Calculated properties

Hf3Nb2O10 [I4/mmm], +2.4% biaxial strain in the (001) plane by r2SCAN → average in-plane stress (σxx + σyy)/2 (tensile > 0) 14.34 GPa
ordered Na₀.₂₅Rb₀.₇₅H [Pmmm] by r2SCAN → volume 24 A^3/atom
rhombohedral KNbO3 [R3m] by PBEsol → volume 13 A^3/atom [measured: KNbO3 (P4mm): volume 12.98 Å³/atom (diffraction)]
NaIn5S8 [F-43m] by PBEsol (remark: doubtful) → hole effective mass mh* harmonically averaged over directions 1.112 m₀
sodium chromium oxide [C2/m] by PBEsol → volume 10 A^3/atom
K₂CuBiI₆ [Fm3̄m] by PET-OMAD-S (machine-learned potential) → volume 39 A^3/atom
InGaO₃ [P6₃/mmc] by PET-OMat-S (machine-learned potential) (remark: without LO-TO splitting) → ω_max(Γ) 626 cm⁻¹
SnZnS₂ [P6̄m2], at a pressure of 1 GPa by GLLB-SC → calculated direct band gap 1.003 eV
aurous bromide, 2D form by WC → EA 3.3 eV
InGa₃P₂As₂ [Pmm2], (001) biaxial strain, ε∥ = +1%, ε⊥ = 0 by BLYP → hole effective mass mh* harmonically averaged over directions 0.100 m₀
ordered NbAs₀.₅P₀.₅ [Imm2] by PBEsol → enthalpy of formation -0.9 eV atom⁻¹
CaZnAsI [Pmm2] by PBE+SOC → calculated direct band gap 1.514 eV
zinc monoxide [F4̄3m], +3% axial strain in the [111] direction by PBEsol → energy relative to the unstrained structure 5.488 meV/atom, uniaxial tensile stress (negative in compression) 5.272 GPa
RuAl₂ [P4/mmm] by PBEsol → crystallographic density Dx 5.190 g/cm3, ⟨dNN⟩ 2.527 Å, unit-cell parameter a 4.181 Å, cell parameter along the c axis 2.838 Å, average distance from the Ru site to its 10 nearest neighbors 2.589 Å [measured: RuAl2 (Fddd): density 6.206 g/cm³ (X-ray)]
Zr₂HfSiO₈ [Cmmm] by MACE-MPA-0 (machine-learned potential) → incompressibility 199 GPa
TaW5N6 [P3m1] by MACE-MPA-0 (machine-learned potential) → enthalpy of formation -0.3 eV atom⁻¹
cubic gallium monophosphide, shear strain of +3% between the [110] and [001] directions by GFN1-xTB (tight binding) → wavenumber of the lowest-lying optical phonon at the Brillouin zone centre (negative if imaginary) 291.9 cm⁻¹
GeSSe [P3m1], same cell size and shape as SnSSe by PBE+D3(BJ) → incompressibility 11 GPa
K2OsMoO6 [P4/mmm] by r2SCAN → volume 12 A^3/atom
PtCu [P4mm] by PBEsol → electronic density of states near the Fermi level (within about 0.2 eV) 0.750 states/eV per atom
ordered Si₀.₅Ge₀.₅ [Pm] by LAK (remark: doubtful: it includes the strain energy of another functional's geometry) → enthalpy of formation 0.0 eV atom⁻¹
zinc-blende carborundum by rev-vdW-DF2 → E − E(P63mc) -0.38 meV/atom
Y4Sc2InGaN8 [Pm] by PBE → calculated direct band gap 0.839 eV
Cs₂AgYCl₆ [Fm3̄m], +1.5% axial strain in the [001] direction by PET-MAD-S 1.6 (machine-learned potential) → energy relative to the unstrained structure 0.771 meV/atom, uniaxial tensile stress (negative in compression) 0.496 GPa
tungsten(IV) telluride, 2D form, uniaxial ΔL/L0 = +2% along the in-plane direction orthogonal to a shortest lattice vector by PBEsol → work function 4.4 eV
ordered GeSe₀.₅Te₀.₅ [Pmn2₁], shear strain of +2.25% between the [001] and [010] directions by rev-vdW-DF2 (remark: doubtful: the gap is so narrow that the bands may be inverted) → electron band mass 0.29 m₀
cadmium(II) sulfide [P6̄m2] by PBEsol (remark: doubtful) → electronic density of states near the Fermi level (within about 0.4 eV) 0.222 states/eV per atom
YGaAl₂N₄ [P4̄2m], same cell size and shape as InGaAl₂N₄ by HSE06 → calculated band gap Eg 3.3 eV
Bi3InSeSTe4, sheet by LDA (remark: doubtful) → EA 4.8 eV
forsterite (Mg2SiO4) [Pnma], at 7.5 GPa by r2SCAN → hole effective mass mh* harmonically averaged over directions 2.049 m₀
ordered AlP₀.₅Sb₀.₅ [R3m], (101̄0) biaxial strain, ε∥ = -1.5%, ε⊥ = 0 by PBEsol (remark: without LO-TO splitting) → ω_max(Γ) 431 cm⁻¹
Na₂SO [P31m] by HSE06@PBE → calculated band gap Eg 2.4 eV